First-principles data

| crystal | space group | case | experiment | theory | result |
|---|---|---|---|---|---|
| tantalum niobium carbide TaNbC₂ | P6̄m2 | - | - | PBEsol | density of states within about 0.2 eV of the Fermi level 0.462 states/eV per atom |
| Bi-Pd compound BiPd | Cmc2₁ | +0.5% strain applied along the [100] axis | unstrained BiPd (Cmc21): volume = 20.90 Å³/atom (diffraction) | SevenNet-0 (machine-learned potential) | volume 22 Å³ per atom |